Simulation summary

Calculations on ordered HgSe0.5Te0.5 (P3m1) with DFT-LDA yield a calculated density of 8.241 g/cm³, a mean distance to the closest neighbouring atom of 2.671 Å, a cell parameter a of 4.420 Å, a unit-cell parameter c of 7.239 Å and an average of the 4 shortest interatomic distances from the Hg site of 2.711 Å.
Calculations on NaLi2CuTiSe4 (P-42m) with HSE06 hybrid DFT yield a calculated bandgap of 2.58 eV.
With GLLB-SC, we obtain for CuPt-ordered In0.5Ga0.5P (R3m) a calculated bandgap of 1.48 eV. Experiment gives it a band gap of 1.8 eV (spontaneously ordered sample, approximate value).
With GGA-PBEsol, we obtain for Lu2TaNbO8 (C2) a directionally averaged hole effective mass (harmonic mean) of 1.753 m0.
With r2SCAN+rVV10, we obtain for Nb3W3C2N4 (Cm) (ε_biax = +1.5% in the (001) plane) an average DOS within approximately ±0.4 eV of the Fermi level of 0.155 states/eV per atom.
With MACE-MPA-0+D3(BJ) (machine-learned potential), we obtain for 8H-silicon carbide (uniaxial strain ∥ [11-20]: -1.5%) a V/N of 10.2 Å^3/atom. Measurements on unstrained SiC (8-layer polytype, P63mc) find a volume of 10.34 Å³/atom (diffraction).
Calculations on ordered Hf0.5Zr0.5S2 (P-3m1) (uniaxial strain ∥ [1-100]: -1.6%) with HSE06@PBE yield a calculated direct gap E_g,dir of 2.543 eV.
With MACE-MPA-0 (machine-learned potential), we obtain for Mg4Zn3O7 (R3m) a lowest q = 0 optical phonon frequency ν_opt (minus sign if imaginary) of 66.87 cm-1.
With DFT-LDA, we obtain for HgMg3S2Se2 (P3m1) (ε_biax = -3% in the (11-20) plane) a strain energy of 8.705 meV per atom and a mean in-plane stress (negative in compression) of -1.727 GPa.
Calculations on CsKHfF6 (P3m1) with PET-MAD-S 1.6 (machine-learned potential) yield a V/N of 17.7 Å^3/atom.
Calculations on rutile vanadium dioxide (P42/mnm) (uniaxial strain ∥ [100]: +2%) with GGA-PBE yield an average DOS within approximately ±0.2 eV of the Fermi level of 0.466 states/eV per atom, a spin polarization near the Fermi level of 96.96 % and a maximum spin magnetic moment on a single atom of 1.175 Bohr magnetons.
With RPBE, we obtain for NbIr6Ge6 (P6/mmm) (remark: doubtful: it includes the strain energy of another functional's geometry) a ΔH_f of -0.07 eV/atom.
Calculations on Na2PdH4 (I4/mmm) with GGA-PBEsol yield a ΔH_f of -0.28 eV/atom.
With DFT-LDA, we obtain for ordered MgS0.5Se0.5 (P-4m2) a calculated direct gap E_g,dir of 2.780 eV.
Calculations on YPtSb (F-43m) with optB88-vdW yield a lowest q = 0 optical phonon frequency ν_opt (minus sign if imaginary) of 124.1 cm-1.
Calculations on Fe4PtNi5 (P2/m) (ε_biax = -3% in the (100) plane) with GGA-PBEsol yield a maximum first-shell Ni–neighbour separation r_max of 2.627 Å and a strain perpendicular to the (100) plane of 2.208 %.
Calculations on CrB-type YSi (Cmcm) with SevenNet-0 (machine-learned potential) yield a ΔH_f of -0.86 eV/atom. In experiments on it, the formation enthalpy is -135 kJ/mol (298 K).
Calculations on Au2ZnSiS4 (I-42m) with GGA-PBEsol yield a V/N of 20.0 Å^3/atom.
Calculations on CuZnInSb2 (Pmmm) with r2SCAN meta-GGA yield a V/N of 22.9 Å^3/atom.
Calculations on In2AlGaO6 (Cm) (-1.5% biaxial strain in the (100) plane) with SevenNet-0 (machine-learned potential) yield a strain energy of 4.058 meV per atom and a mean in-plane stress (negative in compression) of -3.498 GPa.
Calculations on V5NiO9F3 (Cm) with PBE+U yield a net spin moment of 0.44 μ_B/atom.
Calculations on lead zirconium oxide (Amm2) (ε_biax = -0.8% in the (010) plane) with GGA-PBEsol yield a V/N of 14.3 Å^3/atom. In experiments on unstrained PbZrO3 (Amm2), the volume is 14.36 Å³/atom (diffraction).
Calculations on B2 RuAl (Pm-3m) with GGA-PBE yield a bulk modulus of 202 GPa. As measured, RuAl (Pm-3m) has a bulk modulus of 208 GPa (polycrystal, experimental column of Table 8).
Calculations on BaAl2HfO6 (R32) with SevenNet-l3i5+D3(BJ) (machine-learned potential) yield a lowest q = 0 optical phonon frequency ν_opt (minus sign if imaginary) of -245.3 cm-1.
With PET-OMat-S (machine-learned potential), we obtain for MoTiC2 (R-3m) a V/N of 10.2 Å^3/atom.
Calculations on t-hafnium dioxide (ε_biax = +0.75% in the (001) plane) with DFT-LDA yield a V/N of 10.6 Å^3/atom. Measurements on unstrained HfO2 (P21/c) find a volume of 11.53 Å³/atom (diffraction).
With r2SCAN meta-GGA, we obtain for HfMoCN (P-6) a V/N of 11.9 Å^3/atom.
With GGA-PBEsol, we obtain for Sc2GaAlN4 (Imm2) a ΔH_f of -1.33 eV/atom.
Calculations on PbHgSe2 (Cm) with DFT-LDA (remark: doubtful: it includes the strain energy of another functional's geometry) yield a ΔH_f of -0.18 eV/atom.
Calculations on hexagonal close-packed osmium with MACE-MPA-0 (machine-learned potential) yield a V/N of 14.2 Å^3/atom. Measurements on it find a volume of 13.99 Å³/atom (diffraction).
Calculations on a 2D slab of GeBi2S2Te2 with GGA-PBEsol (remark: doubtful) yield an E_vac − E_VBM of 5.25 eV.
Calculations on yttrium(III) oxide (R-3c) (+1.5% equibiaxial strain in (0001), other strain components zero) with GGA-PBE (remark: doubtful) yield a directionally averaged hole effective mass (harmonic mean) of 2.407 m0.